- CuNa2ClBr2 [P3m1]: PBE heat of formation -1.16 eV per atom
- Pb2SiGe3 [P3m1]: PBEsol electronic DOS in a window of about ±0.2 eV centered on the Fermi energy 0.153 states/eV per atom
- RbCsI2 [P4/mmm]: rSCAN effective mass of electrons 0.33 m0
- zincblende cadmium telluride [F-43m]: MACE-MPA-0 (machine-learned potential) cell volume per atom 36.8 Å³/atom [experiment: volume 34.01 Å³/atom (diffraction)]